Computed values

Within MS2, mercuric sulfate (HgSO4) in Pmn21 is found to have an E_f of -1.02 eV per atom. Experimentally, it has a formation enthalpy of -704 kJ/mol (orthorhombic).
Within HSEsol, L12 TaRh3 in Pm-3m is found to have an E_f of -0.81 eV per atom.
Within PBE+D3, rock-salt potassium fluoride is found to have an E_f of -2.81 eV per atom. When it is measured, the formation enthalpy is -2.947 eV/atom (298 K, thermochemical table).
C12A7 (Ca12Al14O33) in I-4 was studied in rev-vdW-DF2, where its E_f equals -3.21 eV per atom. As measured, Ca12Al14O33 (mayenite, I-43d) has a formation enthalpy of -19431 kJ/mol (298 K).
disilicon dinitride oxide (Si2ON2) in Cmc21 was studied in r2SCAN meta-GGA, where its E_f equals -1.83 eV per atom. Experiment gives Si2ON2 (Cmc21) a formation enthalpy of -887.5 kJ/mol (sinoite, 298.15 K).
Within revPBE, beta-strontium cyanamide in R-3m is found to have an E_f of -0.77 eV per atom. As measured, SrCN2 (phase not stated) has a formation enthalpy of -72.5 kcal/mol (298 K).
α-bismuth triborate in C2 was studied in HSE06 hybrid DFT, where its E_f equals -2.21 eV per atom.
half-Heusler HfPdSn in F-43m was studied in HSE06+D3, where its E_f equals -0.90 eV per atom.